[PBEsol] Pt3NiGe2Si2 (Pm): density of states within about 0.2 eV of the Fermi level = 0.283 states/eV per atom
[MEAM (force field)] PtCu3 (Pm-3m), P = 5 GPa: volume = 12.4 Å³ per atom
[PBEsol] V2MoRu (Fm-3m), P = 1.5 GPa: volume = 13.4 Å³ per atom
[PBE] Ga4N3As (Amm2), P = 1.5 GPa: density of states within about 0.2 eV of the Fermi level = 0.088 states/eV per atom
[PBE] ScIn2N3 (Cmc21), -1% uniaxial strain along [001]: energy relative to the unstrained cell = 0.641 meV/atom, uniaxial stress, positive in tension = -1.147 GPa
[r2SCAN] Ce2NiZrO6 (Fm-3m): net moment = 0.40 μB per atom
[LDA] ThIrGa (P-62m): calculated band gap = 0.00 eV
[LDA] Ga4Al3As7 (Cm), -1.2% biaxial strain in the (100) plane: volume = 22.0 Å³ per atom
[r2SCAN] In4GaAlN6 (P3m1): elastic Debye temperature = 447.4 K
[PBEsol] RuCo2PdSi8 (Pmmm): energy of formation = -0.47 eV per atom
[r2SCAN] silica (SiO2) (P6322), under biaxial strain of -0.75% in the (11-20) plane: energy relative to the unstrained cell = 0.946 meV/atom, mean in-plane stress, positive in tension = -1.463 GPa
[r2SCAN] wurtzite indium antimonide (P63mc): lowest optical phonon at the zone centre (negative if imaginary) = 31.68 cm⁻¹
[PBEsol] Re3Mn3In2C2 (P4mm), under biaxial strain of +1% in the (110) plane (remark: not the ground state): strain normal to the (110) plane = -0.944 %
[PBEsol] Nb2AsP3 (Cm): calculated band gap = 0.00 eV
[PBE] InGa2AlO6 (R3): bulk modulus = 187 GPa
[PBE0@PBE] MgSnZn2O4 (P-42m), at 12 GPa: calculated band gap = 2.00 eV
[PBEsol] 15R-zinc sulfide (R3m): volume = 19.2 Å³ per atom [experimental value: volume = 19.85 Å³/atom (15-layer polytype, diffraction)]
[r2SCAN+D3(BJ)] barium copper sulfur fluoride (BaCuSF) (P4/nmm), fixed BaCuSeF cell: hole mass (harmonic mean over directions) = 1.154 m_e
[PBEsol] tetratantalum hafnium pentacarbide (HfTa4C5) (C2/m): volume = 11.2 Å³ per atom
[PBE] GaAl4PAs4 (R3m), +2% biaxial strain in the (0001) plane: lattice constant a = 4.102 Å, lattice constant c = 48.78 Å, density = 3.562 g/cm³, mean distance to the nearest neighbour = 2.464 Å, shortest distance from As to its first shell of neighbours = 2.479 Å, longest distance from As to its first shell of neighbours = 2.506 Å
[PBE] TaMo3N4 (P-3m1): density = 10.61 g/cm³, mean distance to the nearest neighbour = 2.174 Å, lattice constant a = 2.871 Å, lattice constant c = 11.50 Å, mean distance from the Ta site to its 6 nearest neighbours = 2.251 Å
[r2SCAN] In2AlP2As (P3m1): elastic Debye temperature = 328.1 K
[PBE] Sn3SiGe2 (Imm2), under biaxial strain of +1% in the (001) plane: energy relative to the unstrained cell = 1.423 meV/atom, mean in-plane stress, positive in tension = 0.771 GPa
[PBE] SnGe2SeTe2 (Imm2), under biaxial strain of +1.2% in the (001) plane: longest distance from Ge to its first shell of neighbours = 3.329 Å, strain normal to the (001) plane = -0.837 %